monoclinic SnC2O6 in C2, monoclinic by SevenNet-0 (machine-learned potential) -> lowest optical phonon frequency at Γ (imaginary shown as negative) 97.68 1/cm
trigonal InGa2N3 in P3m1, trigonal by PET-OMat-S (machine-learned potential) -> mean atomic volume 13.2 Å^3/atom
monoclinic Ti2SiGe in P2/m, monoclinic by PBE -> lattice parameter along the a axis 2.875 Å, b-axis lattice constant 3.791 Å, c-axis lattice parameter 5.759 Å, mass density 5.288 g/cm³, average nearest-neighbor distance ⟨dNN⟩ 2.622 Å, β (conventional cell) 100.5 °
Ca3CdF8 in Pm-3m by PBE+D3(BJ) -> calculated smallest valence-to-conduction band gap at the same k-point 5.197 eV
monoclinic Ga2PAs in C2, monoclinic by PBE -> lowest optical phonon frequency at Γ (imaginary shown as negative) 76.82 1/cm
monoclinic PtGe3Se2Te2 in C2/m, monoclinic by PW91 -> N(E) within ~0.2 eV of EF 0.434 states/eV per atom
tetragonal AlAsS2Se2 in P-4, tetragonal by LDA -> calculated smallest valence-to-conduction band gap at the same k-point 1.061 eV
cubic C in Fd-3m, cubic by RPBE -> mean atomic volume 5.8 Å^3/atom; vs experimental value: volume = 5.67 Å³/atom (283 K, diffraction)
monoclinic Ta3Nb3C2N4 in Cm, monoclinic, at 7.5 GPa by PBEsol -> mean atomic volume 10.4 Å^3/atom
trigonal Ge5Sn in P3m1, trigonal by MS2 -> mean atomic volume 24.7 Å^3/atom
orthorhombic TaMnB2 in Amm2, orthorhombic by r2SCAN -> magnetic moment per atom 0.56 μ_B/atom
tetragonal Fe6PtPd in P4/mmm, tetragonal by EAM (force field) -> lowest optical phonon frequency at Γ (imaginary shown as negative) 98.50 1/cm